First-principles data

| formula | symmetry | system | functional | result | measured |
|---|---|---|---|---|---|
| β-tin | - | +2.4% axial strain in the [001] direction | DFT-r2SCAN | lattice constant a 5.828 Å; lattice constant c 3.292 Å; density 7.051 g/cm³; mean distance to the nearest neighbour 3.028 Å; shortest distance from Sn to its first shell of neighbours 3.028 Å; longest distance from Sn to its first shell of neighbours 3.292 Å | unstrained Sn (white tin (β, body-centred tetragonal), I41/amd): density 7.3 g/cm³; unstrained Sn (white tin, tetragonal, I41/amd): a = 5.832, c = 3.181 Å |
| cubic Ti5Rh3 | Im-3m, No. 229 | - | DFT-r2SCAN | lattice constant a 6.206 Å; density 7.616 g/cm³; mean distance to the nearest neighbour 2.687 Å | - |
| Sr4Te3 | R-3m | -2.4% uniaxial strain along [1-100] | DFT-r2SCAN | lattice constant a 4.598 Å; lattice constant c 46.29 Å; density 4.244 g/cm³; mean distance to the nearest neighbour 3.312 Å; shortest distance from Sr to its first shell of neighbours 3.304 Å; longest distance from Sr to its first shell of neighbours 3.343 Å | - |
| cubic inverse perovskite Ca3GeO | - | P = 3 GPa | DFT-HSE06 | lattice constant a 4.655 Å; density 3.439 g/cm³; mean distance to the nearest neighbour 2.520 Å; shortest distance from O to its first shell of neighbours 2.327 Å; longest distance from O to its first shell of neighbours 2.327 Å; change in volume -4.277 % | Ca3GeO (Pm-3m) at ambient pressure: a = 4.728 Å (diffraction) |
| tetragonal Mn5Pt4Au | P4/mmm, No. 123 | NM calculation | DFT-r2SCAN | lattice constant a 2.629 Å; lattice constant c 18.99 Å; density 15.85 g/cm³; mean distance to the nearest neighbour 2.627 Å | - |
| orthorhombic TiVGe2 | Pmm2, No. 25 | (100) biaxial strain, ε = +3% | DFT-r2SCAN | lattice constant a 2.845 Å; lattice constant b 4.225 Å; lattice constant c 5.194 Å; density 6.493 g/cm³; mean distance to the nearest neighbour 2.692 Å; shortest distance from V to its first shell of neighbours 2.680 Å | - |
| tetragonal MnGaGe | P4/nmm, No. 129 | (001) biaxial strain, ε = -2% | DFT-PBEsol | lattice constant a 3.814 Å; lattice constant c 5.829 Å; density 7.728 g/cm³; mean distance to the nearest neighbour 2.494 Å; shortest distance from Mn to its first shell of neighbours 2.498 Å; longest distance from Mn to its first shell of neighbours 2.697 Å | unstrained MnGaGe (Cu2Sb type, P4/nmm): a = 3.963, c = 5.895 Å |
| rhombohedral CdHg3MgTe5 | R3m, No. 160 | P = 1.5 GPa | DFT-r2SCAN | lattice constant a 4.585 Å; lattice constant c 55.90 Å; density 6.737 g/cm³; mean distance to the nearest neighbour 2.797 Å | - |
| tetragonal manganese distannide | I4/mcm, No. 140 | parallel spin alignment | DFT-PBEsol | lattice constant a 6.496 Å; lattice constant c 5.320 Å; density 8.650 g/cm³; mean distance to the nearest neighbour 2.732 Å | MnSn2 (C16, I4/mcm): a = 6.659, c = 5.447 Å |
| hexagonal ZrNbSi2 | P-6m2, No. 187 | P = 5 GPa | DFT-r2SCAN | lattice constant a 3.905 Å; lattice constant c 5.293 Å; density 5.709 g/cm³; mean distance to the nearest neighbour 2.542 Å; mean distance from the Si site to its 8 nearest neighbours 2.623 Å | - |
| tetragonal perovskite strontium stannate | - | (001) biaxial strain, ε = -3% | DFT-HSE06 | lattice constant a 5.505 Å; lattice constant c 8.404 Å; density 6.632 g/cm³; mean distance to the nearest neighbour 2.135 Å; shortest distance from O to its first shell of neighbours 2.004 Å; longest distance from O to its first shell of neighbours 2.101 Å | unstrained SrSnO3 (perovskite, Pnma): density 6.434 g/cm³ (from unit-cell volume) |
| Cs6OSe2 | P-3m1 | at 0.5 GPa | DFT-HSE06 | lattice constant a 8.004 Å; lattice constant c 6.178 Å; density 4.706 g/cm³; mean distance to the nearest neighbour 3.013 Å; shortest distance from Cs to its first shell of neighbours 2.827 Å; longest distance from Cs to its first shell of neighbours 2.827 Å | - |
| CuCoSnSe4 | Imma | - | DFT-HSE06 | lattice constant a 7.377 Å; lattice constant b 7.538 Å; lattice constant c 10.53 Å; density 6.322 g/cm³; mean distance to the nearest neighbour 2.466 Å; shortest distance from Se to its first shell of neighbours 2.419 Å | - |
| Ag3CuBr8 | R-3m | - | DFT-r2SCAN | lattice constant a 9.452 Å; lattice constant c 11.87 Å; density 5.568 g/cm³; mean distance to the nearest neighbour 2.596 Å; shortest distance from Br to its first shell of neighbours 2.523 Å; longest distance from Br to its first shell of neighbours 2.743 Å | - |
| orthorhombic K4Li2AlGaP4 | I222, No. 23 | - | DFT-HSE06 | lattice constant a 6.127 Å; lattice constant b 6.129 Å; lattice constant c 14.78 Å; density 2.339 g/cm³; mean distance to the nearest neighbour 2.740 Å; shortest distance from Ga to its first shell of neighbours 2.438 Å | - |
| trigonal TiZr3SSe7 | P3m1, No. 156 | (0001) biaxial strain, ε = +1.2% | HSE06+D3 | lattice constant a 3.751 Å; lattice constant c 24.78 Å; density 4.985 g/cm³; mean distance to the nearest neighbour 2.638 Å; shortest distance from Ti to its first shell of neighbours 2.591 Å; longest distance from Ti to its first shell of neighbours 2.591 Å | - |